Calculated properties

RuAl₁₂ (Im3̄), neutral V_Al, supercell size: 26 atoms | MS-PBEl | mean density of states in a window of roughly ±0.4 eV centred on E_F 0.285 states/eV per atom
Hf2S3Te (Pm) | r²SCAN+D3(BJ) | cell volume per atom 25.0 Å^3/atom
YAu (Cmcm) | r²SCAN+SOC | cell volume per atom 23.6 Å^3/atom; vs measured: YAu (Pm-3m): volume 22.54 Å³/atom (diffraction)
BaYZn₂Ge₂ (P6₃/mmc) | r2SCAN meta-GGA | cell length a 4.251 Å | lattice constant c 18.12 Å
Au5In (P2/m), (110) surface, 8.5 Å film | HSE06 hybrid DFT (remark: doubtful: the cells may differ in a second way, such as a distortion that only some of them made, so their differences needn't come from the stated change) | mean density of states in a window of roughly ±0.2 eV centred on E_F 0.274 states/eV per atom
FePt₂ (I4₁/amd) | HISS | magnetization M 1.28 μB/atom
Os₂Sb₂TeS (P1̄) | r2SCAN meta-GGA | hole effective mass m_h* harmonically averaged over directions 0.641 m₀ | mixing enthalpy with respect to P21/c OsSbTe and P21/c OsSbS 59.44 meV per atom
Pd₆Sn₂P (P31m), neutral Cᵢ, 27-atom supercell, elemental reference states | DFT (PBEsol) | defect formation enthalpy ΔH_f 3.82 eV
Ni₅Ga₄Al (P4/mmm), (1 0 1)-oriented surface, film thickness 8.5 Å | vdW-DF2 (remark: doubtful: it includes the strain energy of another functional's geometry) | surface formation energy 1.11 J/m²
CaPt₂In (P6₃/mmc), (101̄0)-oriented surface, film thickness 11.8 Å | SevenNet-0 (machine-learned potential) | surface formation energy 1.01 J/m²
ZrIr₇ (Fm3̄m), neutral V_Ir (next to 12 Ir), supercell size: 32 atoms | r2SCAN meta-GGA | mean density of states in a window of roughly ±0.4 eV centred on E_F 0.694 states/eV per atom
delafossite PdCoO2 (R-3m), Re substituting for Co, 1 in 7 | DFT (PBEsol) | mean density of states in a window of roughly ±0.4 eV centred on E_F 0.420 states/eV per atom | spin polarization near the Fermi level 3.56 % | total magnetic moment per cell 2.185 Bohr magnetons | largest local magnetic moment (spin contribution) 1.178 Bohr magnetons
GdFeO3-type BiRhO₃, (0 0 1)-oriented surface, film thickness 8.0 Å | HSE06 hybrid DFT | ionization potential (IP) 4.73 eV
BiSe₂Cl₄ (P1̄) | r²SCAN+D3(BJ) (remark: doubtful) | electron effective mass m* 3.23 m₀
CdHg₃ZnS₅ (Cm), Ga_Hg (site 3 of 3), 1 in every 9 substituted | r2SCAN meta-GGA | cell length a 7.096 Å | cell length b 4.100 Å | lattice constant c 16.96 Å | doped-site bond distance d_avg, averaged over the 4 nearest neighbours 2.318 Å | relative change in mean atomic volume -0.470 %
Sr₂HfS₄ (Pbam), (1 0 0)-oriented surface, film thickness 10.9 Å | HSE06 hybrid DFT | surface formation energy 0.85 J/m²
Fe5B2Ga (I4/mcm) | r2SCAN meta-GGA | cell volume per atom 10.3 Å^3/atom
TiAuZnGa (Pmmm), Mg substituting for Zn, 1 in 8 | r²SCAN+SOC | mean density of states in a window of roughly ±0.4 eV centred on E_F 0.559 states/eV per atom
VZrCN (R3̄m) | DFT-LDA (remark: doubtful: it includes the strain energy of another functional's geometry) | enthalpy of formation -1.20 eV atom⁻¹
Ba₃ZrRu₂O₉ (P6₃/mmc), Bi_Ru, 1 in every 4 substituted | DFT (PBEsol) | mean density of states in a window of roughly ±0.4 eV centred on E_F 0.445 states/eV per atom
Pd3Ag (Cmmm), neutral N interstitial, 32-atom cell, Ag-rich | PET-MAD-S 1.6 (machine-learned potential) | defect formation enthalpy ΔH_f 1.12 eV
TaWSi (Pnma), Nb_Ta, 1 in every 8 substituted | DFT (PBEsol) | mean density of states in a window of roughly ±0.4 eV centred on E_F 0.603 states/eV per atom
tetragonal scheelite bismuth vanadate, (1 0 1)-oriented surface, film thickness 14.0 Å | r²SCAN+D3(BJ)-ATM | ionization potential (IP) 6.24 eV
PtNiCuRu (Imm2) | r2SCAN meta-GGA | enthalpy of formation 0.13 eV atom⁻¹
Sc₂Sb (P4/nmm), (1 0 1)-oriented surface, film thickness 14.7 Å | DFT-LDA | mean density of states in a window of roughly ±0.2 eV centred on E_F 1.335 states/eV per atom
Rb₂NbBr₂I₄ (C2/m), Se_I (3-fold site), 1 in every 16 substituted | HSE06 hybrid DFT | mean density of states in a window of roughly ±0.4 eV centred on E_F 0.281 states/eV per atom
GaAlS₃ (Cmc2₁), two-dimensional crystal, layer count 1 | HSEsol | electron affinity (EA) 3.54 eV
Sr₂Zn₄Ga₃Ge (C222), neutral V_Zn (site 2 of 3), 30-atom supercell, elemental reference states | PET-OMAD-S (machine-learned potential) | defect formation enthalpy ΔH_f 1.15 eV
NbMo₂Se₂Te₄ (P3m1), neutral V_Mo (site 2 of 2), 36-atom supercell, elemental reference states | optB88-vdW (remark: doubtful: it includes the strain energy of another functional's geometry) | defect formation enthalpy ΔH_f 2.47 eV
Zr4TaN4 (I4/m) | PET-MAD-S 1.6 (machine-learned potential) | lowest Γ-point phonon frequency excluding acoustic modes (imaginary reported as negative) 122.6 1/cm
Fe₂AgAl₃ (P4/mmm), (1 1 0)-oriented surface, film thickness 8.1 Å | DFT (PBEsol) | work function 4.72 eV
CmAs, (001)-oriented film, film thickness ~12 Å | r2SCAN meta-GGA | theoretical energy gap 0.00 eV